First-principles data

HSE06 run on PbAl2Te4 (Cccm) finished: calculated band gap = 2.01 eV
r²SCANh run on NbSb3O7 (P-1, no. 2) finished: calculated band gap = 3.26 eV
r2SCAN run on ordered MoGa0.75Al4.25 (P321, no. 150) finished: bulk modulus = 132 GPa
r2SCAN run on Dy3O4F (R-3m, no. 166), temperature: 300 finished: lattice thermal conductivity in its best direction at 300 K by the Boltzmann equation in r2SCAN = 4.02 W/(m K), mean lattice thermal conductivity with one isotope of each element at 300 K by the Boltzmann equation in r2SCAN = 3.61 W/(m K), share of the heat-carrying phonons' scattering that is by four-phonon collisions at 300 K by the Boltzmann equation in r2SCAN = 15.9 %, free path beyond which half of the heat is carried at 300 K by the Boltzmann equation in r2SCAN = 10.8 nm, lattice thermal conductivity along a at 300 K by the Boltzmann equation in r2SCAN = 4.02 W/(m K), lattice thermal conductivity along b at 300 K by the Boltzmann equation in r2SCAN = 4.02 W/(m K)
Boltzmann equation in r²SCAN run on Be2TeSe (I-42d), temperature: 300 finished: mean lattice thermal conductivity in r2SCAN at 300 K = 42.4 W/(m K), lattice thermal conductivity in its worst direction at 300 K by the Boltzmann equation in r2SCAN = 41.85 W/(m K), ratio of the best direction's lattice thermal conductivity to the worst's at 300 K by the Boltzmann equation in r2SCAN = 1.04, mean width of the phonons, as a share of their frequency, at 300 K by the Boltzmann equation in r2SCAN = 0.28 %, share of the lattice thermal conductivity that is tunnelling between modes at 300 K by the Boltzmann equation in r2SCAN = 0.43 %
r²SCAN+rVV10 run on Cs2Cd3SnSe6 (C2/c) finished: magnetic moment = 0.00 μB/atom
r2SCAN run on Rb2Pt (Fm-3m), (111) surface finished: ionization potential = 2.61 eV
r2SCAN run on Y2H3Te (P-3m1, no. 164) finished: density = 5.55 g/cm³, energy above competing phases = 198 meV/atom, cohesive energy = 3.79 eV/atom, states at Fermi level = 0.60 per eV per atom
a learned potential, on a structure that the potential relaxed and DFT didn't run on YHg2 (P-62m, no. 189) finished: volume by a learned potential, on a structure that it relaxed and DFT didn't = 22.94 Å³ per atom, formation energy by a learned potential, on a structure that it relaxed and DFT didn't = -0.612 eV per atom, energy above rivals by a learned potential, on a structure that it relaxed and DFT didn't = -26 meV per atom [lab value: YHg2 (P6/mmm): volume 23.23 Å³/atom (diffraction)]
optB86b-vdW run on BaPt3Zn2 (Cmmm) finished: density = 12.36 g/cm³, energy above competing phases = 129 meV/atom, states at Fermi level = 0.24 per eV per atom
r2SCAN run on ordered ScCd0.5Zn0.5 (110) (Fm-3m, no. 225) finished: work function = 3.95 eV
r2SCAN run on BaCd2Zn4 (I4/mmm) finished: calculated band gap = 0.00 eV
r²SCAN's bands with HSE06's correction to the gap (with spin-orbit coupling) run on marcasite iron ditelluride (Pnnm, no. 58), temperature: 300, carriers: electrons, doping: 19 finished: calculated band gap with spin-orbit coupling = 1.06 eV [lab value: band gap 0.35 eV (electrical transport)]
G₀W₀@r²SCAN run on Bi2SbTe (R-3m, no. 166) finished: lifetime of electrons at 2 eV by G0W0 = 6.1 fs, inelastic mean free path of electrons at 2 eV by G0W0 = 7.8 nm, inelastic mean free path of electrons at 5 eV by G0W0 = 2.5 nm, lifetime of holes at 2 eV by G0W0 = 10.0 fs, inelastic mean free path of holes at 2 eV by G0W0 = 12.0 nm
r²SCAN+U run on KNaNi2O4 (P21/c, no. 14) finished: free path beyond which half of the heat is carried at 300 K by the Boltzmann equation in r2SCAN+U = 17.5 nm, share of the heat-carrying phonons' scattering that is by four-phonon collisions at 300 K by the Boltzmann equation in r2SCAN+U = 10.0 %
r²SCAN, for the best-conducting or the mean polarisation run on rock-salt zinc selenide finished: photon energy at which transitions between bands give an ε2 of 1 for the best-conducting or the mean polarisation = 2.31 eV, energy of the lowest plasmon for the best-conducting or the mean polarisation = 0.71 eV
r2SCAN run on calcium-ferrite-type CaGa2O4 (Pnma, no. 62) finished: shear modulus = 103 GPa, Young's modulus = 261 GPa
Boltzmann equation in r²SCAN+D4 run on WSeS (P-3m1), temperature: 300 finished: mean lattice thermal conductivity at 300 K by the Boltzmann equation in r2SCAN = 73.22 W/(m K), lattice thermal conductivity in its worst direction at 300 K by the Boltzmann equation in r2SCAN = 0.85 W/(m K), ratio of the lattice thermal conductivity in r2SCAN with dispersion forces at 300 K in the best direction to that in the worst = 129.3, mean width of the phonons, as a share of their frequency, in r2SCAN with dispersion forces at 300 K = 0.2 %, share of the lattice thermal conductivity that is tunnelling between modes at 300 K by the Boltzmann equation in r2SCAN = 0.00 %
Boltzmann equation in r²SCAN run on Be6GeO8 (I-42m, no. 121), temperature: 300 finished: mean lattice thermal conductivity in r2SCAN at 300 K = 69.7 W/(m K), lattice thermal conductivity in its worst direction at 300 K by the Boltzmann equation in r2SCAN = 55.34 W/(m K), ratio of the best direction's lattice thermal conductivity to the worst's at 300 K by the Boltzmann equation in r2SCAN = 1.39, mean width of the phonons, as a share of their frequency, at 300 K by the Boltzmann equation in r2SCAN = 0.29 %, share of the lattice thermal conductivity that is tunnelling between modes at 300 K by the Boltzmann equation in r2SCAN = 0.60 %
DD-RSH-CAM with spin-orbit coupling run on zinc telluride finished: calculated band gap = 2.50 eV [lab value: band gap 2.26 eV (298 K)]
Boltzmann equation in r²SCAN run on K4PbGe3 (I-4) finished: share of the lattice thermal conductivity that is tunnelling between modes in r2SCAN at 300 K = 53 %, ratio of the best direction's lattice thermal conductivity to the worst's at 300 K by the Boltzmann equation in r2SCAN = 1.13, lattice thermal conductivity in its worst direction at 300 K by the Boltzmann equation in r2SCAN = 0.28 W/(m K), mean width of the phonons, as a share of their frequency, in r2SCAN at 300 K = 6.3 %, mean lattice thermal conductivity at 300 K by the Boltzmann equation in r2SCAN = 0.30 W/(m K)
r2SCAN run on Ta2NiAl3 (R-3m) finished: magnetic moment = 0.00 μB/atom
HSE06 run on SrLa2O2(O2)2 (C2/m, no. 12) finished: frequency of the strongest Raman line in HSE06 = 944 cm⁻¹, scattering efficiency of the strongest Raman line above 50 cm⁻¹ in HSE06 = 116.8 10⁻⁹ per cm and steradian, scattering efficiency of all the Raman lines above 50 cm⁻¹, longitudinal ones aside, in HSE06 = 416.3 10⁻⁹ per cm and steradian, share of the strongest Raman line in the spectrum's area, in HSE06 = 28 %, highest vibration at Γ, without the longitudinal shift, in HSE06 = 944 cm⁻¹
r2SCAN run on ZnBeO2 (I-42d, no. 122), temperature: 300 finished: lattice thermal conductivity in its best direction at 300 K by the Boltzmann equation in r2SCAN = 28.27 W/(m K), mean lattice thermal conductivity with one isotope of each element at 300 K by the Boltzmann equation in r2SCAN = 28.22 W/(m K), share of the heat-carrying phonons' scattering that is by four-phonon collisions at 300 K by the Boltzmann equation in r2SCAN = 4.1 %, free path beyond which half of the heat is carried at 300 K by the Boltzmann equation in r2SCAN = 155.7 nm, lattice thermal conductivity along a at 300 K by the Boltzmann equation in r2SCAN = 28.27 W/(m K), lattice thermal conductivity along b at 300 K by the Boltzmann equation in r2SCAN = 28.27 W/(m K)
G₀W₀@r²SCAN (with r²SCAN's spin-orbit coupling added) run on InTa(CN2)F4 (I-4m2, no. 119) finished: calculated least direct gap by G0W0 with spin-orbit coupling = 4.99 eV, calculated excess of the least direct gap over the band gap by G0W0 with spin-orbit coupling = 0.03 eV
r²SCAN, at 300 K with vibrations run on Ni2HgAl3 (R-3m, no. 166) finished: volume at 300 K with vibrations by r2SCAN = 15.43 Å³ per atom
HSE06 run on Li3MgZrNb3W4O24 (R3, no. 146) finished: calculated band gap = 4.54 eV
r2SCAN run on PbLa2Se4 (211) (I-42d, no. 122) finished: surface energy = 0.54 J/m2
r²SCAN+U run on AlCr12Rh7O48 (P1, no. 1) finished: shear modulus = 38 GPa, Young's modulus = 86 GPa
r2SCAN run on Pd5Cu2In2 (Cmcm), (191) surface finished: surface energy = 1.30 J/m2
HSE06 run on CeV4O12 (I41/acd, no. 142) finished: calculated least direct gap = 3.14 eV
r²SCAN+rVV10 run on LiGeS2 (R-3m) finished: bulk modulus = 62 GPa